r²SCAN+rVV10 predicts that Li2BaAu3 (Cmcm) has a shear modulus of 20 GPa and a Young's modulus of 51 GPa.
r²SCAN gives SnLa$_3$N$_2$ (No. 194) a volume of 23 Å³ per atom.
r²SCAN+rVV10 gives Cd$_5$TeSe$_4$ (No. 82) a density of 5.65 g/cm³, an energy above competing phases of 5 meV/atom and a cohesive energy of 2.66 eV/atom.
r²SCAN gives BaPtSi2 (Pmmn) a net moment of 0.0 μB per atom.
r²SCAN gives LaSBr (No. 61) a shear modulus of 20 GPa and a Young's modulus of 52 GPa.
r²SCAN gives SnGa$_4$C$_4$ (No. 186) a calculated band gap of 0.8 eV.
r²SCAN+U predicts that MoPrO$_4$ (No. 15) has a shear modulus of 62 GPa and a Young's modulus of 162 GPa.
r²SCAN predicts that a (10$\bar{1}$7) slab of Bi$_2$AsTe (No. 166) has an adsorption energy of whole H2O in r2SCAN of -0.23 eV.
r²SCAN predicts that Zr2TiO6 (P21/c) has a calculated band gap of 3.4 eV.
HSE06+D3 gives CdBi$_4$Te$_7$ (No. 164) a volume of 31 Å³ per atom.
HSE gives Nb$_4$Bi$_5$NaO$_{18}$ (No. 8) a net moment of 0.0 μB per atom.
a learned potential, on slabs that it relaxed and DFT didn't gives La6IrO12 (R-3) a mean surface energy of the equilibrium shape, from slabs that a learned potential relaxed and DFT didn't of 0.976 J/m², a share of the equilibrium shape on its main form of face, from slabs that a learned potential relaxed and DFT didn't of 61 %, a flatness of the equilibrium shape, from slabs that a learned potential relaxed and DFT didn't of 1.06, an elongation of the equilibrium shape, from slabs that a learned potential relaxed and DFT didn't of 1 and a sphericity of the equilibrium shape, from slabs that a learned potential relaxed and DFT didn't of 0.87.
r²SCAN gives a (01$\bar{1}$2) slab of NiCo (No. 166) a work function of 5.0 eV.
Measurements on ZnGa2GeN4 (alloy, P63mc) find a band gap of 3.02 eV. HSE predicts that ZnGa2GeN4 (Pmn21) has a calculated band gap of 3.2 eV.
r²SCAN gives Sc$_5$Se$_6$ (No. 12) a volume of 22 Å³ per atom.
a hybrid's calculation of manganese's light (HSE06 ΔSCF on r²SCAN+U's structure, scaled to measurement) predicts that ilmenite-type MgGeO$_3$ (No. 148) has an energy of Mn²⁺'s emission of 1.818 eV.
r²SCAN+rVV10 predicts that ZrVGe (I4/mmm) has a density of 7.00 g/cm³, an energy above competing phases of -83 meV/atom, a cohesive energy of 5.77 eV/atom and a states at Fermi level of 0.34 per eV per atom.
r²SCAN gives Ga$_2$La$_4$O$_9$ (No. 14) a shear modulus of 49 GPa and a Young's modulus of 129 GPa.
HSE gives Sn$_4$AuK$_3$ (No. 59) a calculated least direct gap of 0.88 eV and a calculated band gap with spin-orbit coupling of 0.78 eV.
r²SCAN predicts that a (001) slab of SnMg$_2$GeP$_4$ (No. 82) (remark: may be polar) has a surface energy of 0.9 J/m².
HSE gives Hg$_2$CuBSe$_4$ (No. 82) a calculated least direct gap of 0.75 eV and a calculated band gap with spin-orbit coupling of 0.66 eV.
r²SCAN+rVV10 predicts that a (001) slab of BeHg$_3$Se$_4$ (No. 121) has a semilocal electron affinity of 5.07 eV and a semilocal ionisation energy of 5.37 eV.
the study of a defect (r²SCAN+rVV10, against HSE06's band edges) predicts that an interstitial sodium atom (Na$_{\mathrm{i}}$) in CdHg$_2$MgSe$_4$ (No. 121) has a defect's formation energy in mid-gap, under the growth that favours it of 0.18 eV and an interstitial's formation energy in mid-gap, from its element of -1.60 eV.
r²SCAN+D4 predicts that Zr$_5$As$_2$Te$_4$ (No. 12) has a shear modulus of 42 GPa and a Young's modulus of 107 GPa.